{"compound": "CsLaP4O12", "space_group": "P21", "method": "r2SCAN+D3", "mean atomic volume [A^3/atom]": 16.3, "lab value": "volume = 16.23 Å³/atom (293 K, diffraction)"}
{"compound": "MgO", "space_group": "Fm-3m", "method": "rev-vdW-DF2", "heat of formation [eV atom⁻¹]": -2.90, "lab value": "formation enthalpy = -601.6 kJ/mol"}
{"compound": "bytízite (Cu3SbSe3)", "method": "SCAN", "heat of formation [eV atom⁻¹]": -0.13, "lab value": "formation enthalpy = -164 kJ/mol (powder, 298 K, EMF)"}
{"compound": "As2 Na2 O1 Ti2", "space_group": "I4/mmm", "method": "DFT-HSE06", "μ_spin(Ti) [μB]": 0.56}
{"compound": "lithium metagallate", "space_group": "Pna2_1", "method": "HSE06+D3", "computed band gap [eV]": 5.20, "lab value": "band gap = 5.6 eV (powder, optical band gap)"}
{"compound": "HoFeO3", "space_group": "Pnma", "method": "r2SCAN+D3", "mean atomic volume [A^3/atom]": 11.0, "lab value": "volume = 11.22 Å³/atom (diffraction)"}
{"compound": "wolframite-type ferrous tungstate", "method": "r2SCAN+U", "computed band gap [eV]": 1.82}
{"compound": "MoPt2-type VPt2", "method": "r2SCANh", "μ_spin(V) [μB]": 1.45}
{"compound": "GdSi", "space_group": "Pnma", "method": "DFT-PBEsol", "heat of formation [eV atom⁻¹]": -0.87}
{"compound": "cubic SrF2", "space_group": "Fm-3m", "method": "optB86b-vdW", "TO phonon wavenumber at the Brillouin zone centre [cm⁻¹]": 216, "lab value": "zone-centre TO phonon = 219 cm⁻¹ (fluorite, F1u mode, infrared)"}
{"compound": "fersmite (calcium metaniobate)", "method": "DFT (LDA)", "static εr": 18.8, "lab value": "static permittivity = 22.8 (298 K, component 11, at 5-500 kHz)"}
{"compound": "lithium azide", "space_group": "C2/m", "method": "vdW-DF3-opt2", "elastic tensor component C33 [GPa]": 148, "elastic tensor component C44 [GPa]": 3.8, "elastic tensor component C66 [GPa]": 22.7}
{"compound": "B2 TmCd", "method": "BLYP", "unit-cell parameter a [angstrom]": 3.748, "lab value": "a = 3.663 Å (CsCl type, 298 K)"}
{"compound": "Ca4GdO(BO3)3", "space_group": "Cm", "method": "DFT-r2SCAN", "shear modulus of a randomly oriented polycrystal [GPa]": 43.7, "E_iso [GPa]": 115, "Poisson coefficient ν in the isotropic approximation": 0.321, "elastic tensor component C11 [GPa]": 174, "elastic tensor component C12 [GPa]": 69.4, "elastic tensor component C13 [GPa]": 84.8}
{"compound": "Ta4AlC3", "space_group": "P63/mmc", "method": "vdW-DF3-opt2", "shear modulus of a randomly oriented polycrystal [GPa]": 155, "E_iso [GPa]": 384, "Poisson coefficient ν in the isotropic approximation": 0.237, "elastic tensor component C11 [GPa]": 452, "elastic tensor component C12 [GPa]": 153, "elastic tensor component C13 [GPa]": 151, "lab value": "shear modulus = 132 GPa, Young's modulus = 324 GPa, Poisson's ratio = 0.23 (β)"}
{"compound": "alpha-ditantalum carbide", "space_group": "P-3m1", "method": "BLYP", "mean atomic volume [A^3/atom]": 14.4, "lab value": "volume = 13.77 Å³/atom (293 K, diffraction)"}
{"compound": "Cd1 S4 Sc2", "space_group": "Fd-3m", "method": "revPBE+D3", "unit-cell parameter a [angstrom]": 10.649, "lab value": "a = 10.733 Å (spinel)"}
{"compound": "stage-1 rubidium graphite", "method": "r2SCAN0", "mean atomic volume [A^3/atom]": 13.2}
{"compound": "MgGa2S4", "space_group": "C2/c", "method": "r2SCAN+rVV10", "computed lowest direct bandgap [eV]": 2.65}
{"compound": "β-carborundum", "method": "r2SCAN+D4", "highest zone-centre mode frequency (LO/TO splitting included) [cm⁻¹]": 986, "ωLO(q → 0) [cm⁻¹]": 986, "lab value": "zone-centre LO phonon = 972.7 cm⁻¹ (3C, single crystal, 298 K, zero-pressure value of fit to pressure-dependent data, Raman scattering)"}
{"compound": "Cd1 Cs1 Se3 Y1", "space_group": "Cmcm", "system": "based on the r²SCAN-rVV10 crystal structure", "method": "DD-RSH-CAM with spin-orbit coupling", "computed band gap [eV]": 3.66, "lab value": "optical gap = 2.54 eV (for light along the 11.1 Å axis, at an unstated temperature, by optical absorption, on a single crystal)"}
{"compound": "Ba2GdNbO6", "space_group": "I4/m", "method": "PBE+D3", "optical permittivity ε_opt": 4.98}
{"compound": "Ag1 Gd1 Ge1", "space_group": "P-62m", "method": "vdW-DF3-opt2", "mean atomic volume [A^3/atom]": 20.9, "lab value": "volume = 20.92 Å³/atom (diffraction)"}
{"compound": "rocksalt strontium monotelluride", "method": "HSEsol", "incompressibility [GPa]": 36, "lab value": "bulk modulus = 40 GPa (powder, high-pressure X-ray diffraction)"}